Calculated properties

compound & space group & case & functional & remark & result & experimental value \\
\hline
orthorhombic Cd$_2$SnO$_4$ & - & - & r2SCAN+D3 & - & cell volume per atom 12.6 Å³ per atom & volume 12.51 Å³/atom (diffraction) \\
YbAs & Fm-3m & - & OFR2 & - & elastic modulus C$_{33}$ 167 GPa; elastic modulus C$_{44}$ 21.4 GPa; elastic modulus C$_{66}$ 21.4 GPa & C44 47 GPa (NaCl structure, single crystal, Brillouin scattering) \\
perovskite KTaO$_3$ & - & - & PBE+D3 & the highest polar mode's & TO phonon frequency at Γ 522 1/cm & - \\
forsterite (Mg$_2$SiO$_4$) & - & - & HSE06 & - & cell volume per atom 10.3 Å³ per atom & volume 10.37 Å³/atom (diffraction) \\
orthorhombic Ba$_2$SiO$_4$ & - & - & r2SCAN+rVV10 & - & cell volume per atom 15.7 Å³ per atom & volume 15.84 Å³/atom (diffraction) \\
zinc-blende CdTe & F-43m & - & r2SCAN+D3 & without LO-TO splitting & top zone-centre optical mode 140 1/cm & highest zone-centre phonon 141 cm⁻¹ (Raman scattering) \\
Ni$_3$TeO$_6$ & R3 & - & vdW-DF-cx & - & calculated band-gap energy 0.20 eV & optical gap 2.6 eV (roughly, the onset of strong interband transitions, at 4.2 and 300 K, from optical transmittance, on a single crystal) \\
CsBi3Se5 & Pnma & - & PBE & - & lattice parameter a 23.232 angstrom; cell parameter along the c axis 12.584 angstrom & a = 22.74, b = 4.171, c = 12.472 Å (293 K, diffraction, on the paper's own axes) \\
rock-salt NbC & Fm$\bar{3}$m & - & PET-OMat, harmonic, on a structure that the potential relaxed and DFT didn't & - & TO phonon frequency at Γ 477 1/cm & zone-centre TO phonon 17 THz (zone-centre optical mode, TO and LO not distinguished) \\
ilmenite NiTiO$_3$ & R$\bar{3}$ & - & PBE+D3 & D3 may have made this false & electronic contribution to the dielectric constant 8.77 & - \\
EuZn$_2$P$_2$ & P$\bar{3}$m1 & - & r2SCAN+D3 & - & calculated band-gap energy 0.00 eV & - \\
cubic ZrW$_2$O$_8$ & P2$_1$3 & - & rev-vdW-DF2 & - & incompressibility 94 GPa & bulk modulus 104.3 GPa (0 K, resonant ultrasound) \\
BaLa$_2$In$_2$S$_7$ & Pbam & structure relaxed at the r²SCAN level & G0W0 and the Wannier-Mott model, for the lowest exciton, which may be dark or indirect & with the binding by the Wannier–Mott model & calculated E$_g$,opt 2.54 eV & - \\
rock-salt VN & - & - & vdW-DF3-opt2 & - & total magnetic moment per atom 0.00 μB per atom & - \\
TlCl & Pm-3m & - & HSE06+D3 & D3 may have made this false & calculated lowest direct bandgap 2.73 eV & smallest direct gap 3.41 eV (CsCl structure, 4.2 K, X6+ to X6-) \\
AlB2-type TbB$_2$ & - & - & rVV10 & - & formation energy per atom -0.48 eV/atom & - \\
B19 TiPt & - & - & HSEsol & in its own antiferromagnetic order & total magnetic moment per atom 0.00 μB per atom & - \\
SrB$_6$ & Pm$\bar{3}$m & - & revPBE+D3 & - & formation energy per atom -0.47 eV/atom & formation enthalpy -50.4 kcal/mol, or -0.312 eV/atom (298 K) \\
Fe$_2$B$_2$O$_5$ & P$\bar{1}$ & - & HSEsol & in its own antiferromagnetic order & total magnetic moment per atom 0.00 μB per atom & - \\
calcite-type FeBO$_3$ & - & - & r2SCANh & in its own antiferromagnetic order & total magnetic moment per atom 0.00 μB per atom & - \\
B2 HfRu & Pm$\bar{3}$m & - & r2SCAN+rVV10 & - & binding energy per atom relative to free atoms 7.56 eV/atom & - \\
ErPO4 & I41/amd & - & r2SCAN & the highest of several in any direction & LO phonon frequency at Γ 1188 1/cm & - \\
Mo5Ge3 & P63/mcm & - & BEEF-vdW & - & total magnetic moment per atom 0.00 μB per atom & - \\
LaRu$_4$Sb$_{12}$ & Im$\bar{3}$ & - & r2SCAN & - & incompressibility 104 GPa & bulk modulus 98 GPa \\